Computed values

Y2Cu2S (No. 187) by PET-OMat-S (machine-learned potential) => volume 20.7 Å³/atom
Hf8NiCo3 (No. 123), biaxial ε∥ = +1.5%, (001) plane by PBEsol => volume 17.3 Å³/atom
Rh2Al3 (No. 164) by TM => volume 15.2 Å³/atom
V2Au (No. 12) by HISS => volume 14.4 Å³/atom
PdAl2F8 (C2/m) by r2SCAN+rVV10 => volume 12.7 Å³/atom
YAlGeO5 (No. 55), biaxial ε∥ = +4.5%, (010) plane by PET-OMat-S (machine-learned potential) => volume 11.5 Å³/atom
Ni8Li3ZnGe4 (No. 139) by GAM (remark: doubtful: it relaxed to a cell whose proportions differ from the given one's by over 8%) => volume 11.9 Å³/atom
Co3Si (No. 221) by rev-vdW-DF2 => volume 10.3 Å³/atom
ScSF (No. 194) by PBEsol => volume 14.2 Å³/atom
HfAu2 (No. 139) by PET-OMat-S (machine-learned potential) => volume 18.7 Å³/atom
C12H12S4 (C2/m), at 4.5 GPa by r2SCAN+D4 => volume 9.1 Å³/atom
TaNbCN (No. 166) by PBEsol => volume 10.8 Å³/atom
Mn2P2O7 (No. 14) by r²SCAN => volume 11.3 Å³/atom; vs experiment: Mn2P2O7 (C2/m): volume 11.45 Å³/atom (diffraction)
C20H13Br2N (No. 2) by rVV10 => volume 11.4 Å³/atom
K2Ag2TiS4 (No. 3), 50% unlike-species pairs, C222 ordering by PBEsol => volume 23.2 Å³/atom
RbKCsP (No. 186) by PET-OMat-S (machine-learned potential) => volume 43.2 Å³/atom